DFT results

formula	space group	system	theory	remark	highest-frequency Γ mode without LO–TO splitting [cm-1]	experimental value
BaCaO6RaW	F-43m	-	vdW-DF2	without LO-TO splitting	759	-
MgAl2Se4	I-42m	-	r²SCAN	without LO-TO splitting	418	-
Al2CaLaSi2	P-3m1	-	GGA-PBEsol	without LO-TO splitting	445	-
AlGaZr8	P4/m	-	GGA-PBEsol	without LO-TO splitting	248	-
NiPt3Cu8	P-3m1	-	r²SCAN	without LO-TO splitting	251	-
As2Ga6InP5	R3m	uniaxially strained by -2.25% along [11-20], zero transverse strain	r²SCAN	without LO-TO splitting	389	-
Mg3P2 (trimagnesium diphosphide)	P-3m1	-	LDA	without LO-TO splitting	349	-
Ca2HfP3SbZr	Pm	4 GPa	PET-MAD-S 1.6 (machine-learned potential)	without LO-TO splitting	333	-
NbO5V	Ama2	-	GGA-PBEsol	without LO-TO splitting	1037	-
Br6CdInRb	P312	-	r2SCAN+D3(BJ)-ATM	without LO-TO splitting	187	-
BiF6Ga	R-3	-	r2SCAN+D3(BJ)-ATM	without LO-TO splitting	582	-
1T-palladium diselenide	P-3m1	-	r2SCAN+rVV10	without LO-TO splitting	231	PdSe2 (orthorhombic puckered pentagonal layered, Pbca): highest zone-centre phonon 271.5 cm⁻¹ (300 K, Raman)
Li3PSe3Te	Cm	(100) in-plane biaxial strain of +1.5%	r²SCAN	without LO-TO splitting	419	-
BaCrF6	R-3m	+1% biaxial strain in the (0001) plane	GGA-PBEsol	without LO-TO splitting	598	-
Br4CuGa	I-4	-	GGA-PBEsol	without LO-TO splitting	256	-
IrGaGe	F-43m	on the lattice of CoGaGe	HSE06	without LO-TO splitting	250	-